Computed values

crystal, symmetry, case, method, remark, result, experimental value
Sc3LuO6, R3, -, PBEsol, -, shear modulus (Hill average) 80.83 GPa; Young's modulus (Hill average) 210.6 GPa; elastic constant C11 315.2 GPa; elastic constant C12 155.5 GPa; elastic constant C13 113.0 GPa, -
Mg2CaNAs, P4/mmm, -, MN15, -, calculated smallest direct gap 2.292 eV; median energy of the optical transitions 6.162 eV, -
Mg4TeSe3, Pm-3m, +1% biaxial strain in the (111) plane, mBEEF, -, "energy relative to the unstrained cell 1.730 meV/atom; mean in-plane stress, positive in tension 1.325 GPa", -
Ru2RhAl3, Cmmm, -, PBEsol+DMFT, -, largest lasting moment of a d shell in the paramagnet 0.102 μB; largest instantaneous moment of a d shell 1.377 μB; mass enhancement of the quasiparticles 1.165, -
ScSbO4, Cmmm, -, PBEsol, -, formation energy -2.45 eV/atom, -
PtCu2Al3, Cmmm, -, PBEsol, -, "density of states within about 0.2 eV of the Fermi level 0.253 states/eV per atom; shear modulus (Hill average) 54.67 GPa; Young's modulus (Hill average) 146.8 GPa; Drude plasma energy (mean over directions) 6.551 eV; resistivity times mean free path, ρλ (mean over directions) 11.92 10⁻¹⁶ Ω m²; Poisson's ratio (Hill average) 0.343", -
LiZrIrGe, F-43m, -, PET-OMat-S (machine-learned potential), -, formation energy -0.76 eV/atom, -
Ti2CrH2, I4/mmm, -, LDA, -, density of states within about 0.2 eV of the Fermi level 0.625 states/eV per atom, -
Sr4SeTe3, Cmmm, -, MS2, doubtful: it includes the strain energy of another functional's geometry, formation energy -1.92 eV/atom, -
MgScCo4, F-43m, -, PET-OMat-S (machine-learned potential), -, bulk modulus 120 GPa, -
TaAlSrBaO6, F-43m, -, PBEsol, -, transverse speed of sound in a polycrystal 3.911 km/s; elastic Debye temperature 561.9 K, -
α-AgGaO2, R-3m, -, DD-r2SCANH, -, calculated band gap 2.31 eV, optical gap 2.38 eV (optical onset)